Calculated properties

compound, symmetry, system, functional, remark, result, experimental value
triclinic magnesium vanadium iodide Mg₂VI₆, P1̄, "Br(I) center (next to 3 Mg), sublattice concentration 1/24", DSH, -, calculated largest energy gap near the Fermi level 4.957 eV; calculated E_gap (HOMO-LUMO) 4.957 eV; total spin magnetic moment of the cell 12 μ_B; largest single-site spin moment (m_max) 2.731 μ_B, -
stannite-type Cu₂HgSiTe₄, -, "Zn(Si) center, sublattice concentration 1/4", HSE06 hybrid DFT, -, calculated largest energy gap near the Fermi level 0.645 eV; calculated E_gap (HOMO-LUMO) 0.000 eV, -
perovskite KTaO₃, -, -, optB86b-vdW, -, calculated largest energy gap near the Fermi level 2.164 eV; calculated E_gap (HOMO-LUMO) 2.164 eV, "band gap = 3.6 eV (powder, diffuse reflectance absorption spectroscopy)"
triclinic tin tungsten molybdenum sulfide Sn₂WMo₂S₁₀, P1, "W(Mo)⁰ center, simulation box of 30 atoms", r²SCAN+rVV10, -, calculated largest energy gap near the Fermi level 0.407 eV; calculated E_gap (HOMO-LUMO) 0.407 eV, -
orthorhombic perovskite CdSnO₃, -, "Ta(Sn) center, 12.5% Ta-doped", HSE06 hybrid DFT, -, calculated largest energy gap near the Fermi level 2.586 eV; calculated E_gap (HOMO-LUMO) 0.000 eV, undoped CdSnO3 (Pnma): optical gap = 3.0 eV (at an unstated temperature)
monoclinic ZrSe₂Br₂, C2/m, -, HSE06+D3, -, calculated largest energy gap near the Fermi level 2.051 eV; calculated E_gap (HOMO-LUMO) 2.051 eV, -
SrRu2O6, P-31m, -, HSE06 hybrid DFT, "doubtful: the cells may be in different spin or electronic states, so their differences needn't come from the stated change", calculated largest energy gap near the Fermi level 0.266 eV, "band gap = 0.4 eV (single crystal, 10 K, Ru L3 RIXS)"
In2Si2O7, C2/m, "Ta substituting for In, 1 in 6", WC, -, calculated largest energy gap near the Fermi level 2.089 eV; calculated E_gap (HOMO-LUMO) 0.794 eV, -
WSSe, -, "Sb(W) center (next to 4 S and 2 Se) in a sheet, 25% Sb-doped", r2SCAN meta-GGA, -, calculated largest energy gap near the Fermi level 0.362 eV; calculated E_gap (HOMO-LUMO) 0.000 eV, -
Hf5S4Se6, P-1, -, HSE06+D3(BJ), -, calculated largest energy gap near the Fermi level 1.345 eV; calculated E_gap (HOMO-LUMO) 1.345 eV, "HfS0.8Se1.2 (alloy, CdI2-type layered hexagonal, P-3m1): band gap = 1.54 eV (300 K, optical absorption)"
monoclinic ZnWO₄, -, "Se(O) center (2-fold site), sublattice concentration 1/16", r²SCAN-L, -, calculated largest energy gap near the Fermi level 2.479 eV; calculated E_gap (HOMO-LUMO) 2.479 eV, -
monoclinic Ag₂HgBr₂I₂, P2, "V(Ag)⁰ center (site 1 of 2), simulation box of 28 atoms", HSE06 hybrid DFT, -, calculated largest energy gap near the Fermi level 2.299 eV; calculated E_gap (HOMO-LUMO) 0.000 eV, -
beta-CaB₂H₈, P4₂/m, -, r²SCAN+D3(BJ)-ATM, -, calculated largest energy gap near the Fermi level 5.595 eV; calculated E_gap (HOMO-LUMO) 5.595 eV, -
monoclinic scandium tantalum sulfide ScTaS₄, P2/m, "Bi(S) center (next to 2 Sc and 1 Ta), sublattice concentration 1/16", r²SCAN+D3(BJ), -, calculated largest energy gap near the Fermi level 0.291 eV; calculated E_gap (HOMO-LUMO) 0.000 eV, -
triclinic Cd₃Zn₃S₄Se₂, P1, "Seᵢ⁰ center, simulation box of 36 atoms", HSE06 hybrid DFT, -, calculated largest energy gap near the Fermi level 1.962 eV; calculated E_gap (HOMO-LUMO) 1.962 eV, -
SrRhO6I, P312, "neutral Rh interstitial, 27-atom cell", DD-RSH-CAM, doubtful, calculated largest energy gap near the Fermi level 2.356 eV, -